[PET-OMAD-S (machine-learned potential)] CdMgSeTe (P4/mmm) (remark: without LO-TO splitting): top optical phonon = 217 cm-1
[PBEsol] tetragonal PbTiO3 (P4mm), +2.4% biaxial strain in the (001) plane (remark: doubtful; without LO-TO splitting): top optical phonon = 603 cm-1; vs measured: unstrained PbTiO3 (tetragonal, P4mm): highest zone-centre phonon = 794 cm⁻¹ (single crystal, A1(LO3) mode, Raman)
[PBEsol] cubic AlSb, at 1.5 GPa (remark: without LO-TO splitting): top optical phonon = 321 cm-1; vs measured: AlSb (F-43m) at ambient pressure: highest zone-centre phonon = 319 cm⁻¹ (infrared reststrahlen reflectivity)
[MACE-MPA-0 (machine-learned potential)] ScGe2TaO6 (Fm-3m) (remark: without LO-TO splitting): top optical phonon = 864 cm-1
[PET-OMAD-S (machine-learned potential)] hcp Tl, -1% biaxial strain in the (0001) plane (remark: without LO-TO splitting): top optical phonon = 79 cm-1
[PBEsol] InGaN2 (P3m1), -1% biaxial strain in the (10-10) plane (remark: without LO-TO splitting): top optical phonon = 658 cm-1
[PBEsol] Sc2InBN4 (P2/m) (remark: without LO-TO splitting): top optical phonon = 1534 cm-1
[r2SCAN] ZnAl (R-3m) (remark: without LO-TO splitting): top optical phonon = 289 cm-1
[PET-OMat-S+D3(BJ) (machine-learned potential)] ZnHgSTe (Pmm2), +1.5% shear strain between [100] and [001] (remark: without LO-TO splitting): top optical phonon = 245 cm-1
[r2SCAN] CoAl3 (Pm-3m), +3% uniaxial strain along [111] (remark: without LO-TO splitting): top optical phonon = 438 cm-1
[PET-OMAD-S (machine-learned potential)] Ta2O5 (Cmmm), -1.5% uniaxial strain along [100] (remark: without LO-TO splitting): top optical phonon = 838 cm-1
[PBE] Ga6AlN7 (C2/m) (remark: without LO-TO splitting): top optical phonon = 615 cm-1
[LDA] YNbO4 (P-4m2) (remark: without LO-TO splitting): top optical phonon = 667 cm-1; vs measured: YNbO4 (M fergusonite (monoclinic), C2/c): highest zone-centre phonon = 832 cm⁻¹ (Raman-active modes only, Raman spectroscopy)
[r2SCAN] MgHgTe2 (R3m) (remark: without LO-TO splitting): top optical phonon = 243 cm-1
[LDA] TlScO2 (R-3m) (remark: without LO-TO splitting): top optical phonon = 519 cm-1
[MEAM (force field)] hcp Cu (remark: without LO-TO splitting): top optical phonon = 219 cm-1
[PET-OMAD-S (machine-learned potential)] AgLiCu2Te2 (P-3m1) (remark: without LO-TO splitting): top optical phonon = 379 cm-1
[rigid-ion Morse (force field)] Sr2TiSnO6 (I4/m), +0.8% uniaxial strain along [100] (remark: doubtful: this method may have relaxed the cell to another structure than the given one; without LO-TO splitting): top optical phonon = 867 cm-1
[PBE] Pb2SSe (R-3m), -1.5% uniaxial strain along [1-100] (remark: without LO-TO splitting): top optical phonon = 184 cm-1
[r2SCAN] MgZnO2 (R-3m), +2% uniaxial strain along [0001], other dimensions held (remark: without LO-TO splitting): top optical phonon = 623 cm-1
[PBE] CsLiWO4 (F-43m) (remark: without LO-TO splitting): top optical phonon = 953 cm-1
[Tersoff (force field)] Ge7Si (Pmm2), -3% biaxial strain in the (100) plane (remark: without LO-TO splitting): top optical phonon = 452 cm-1
[SevenNet-l3i5 (machine-learned potential)] Ga3PBi2 (Imm2) (remark: without LO-TO splitting): top optical phonon = 308 cm-1
[PET-OMat-S (machine-learned potential)] TaMo2Si6 (C222) (remark: without LO-TO splitting): top optical phonon = 417 cm-1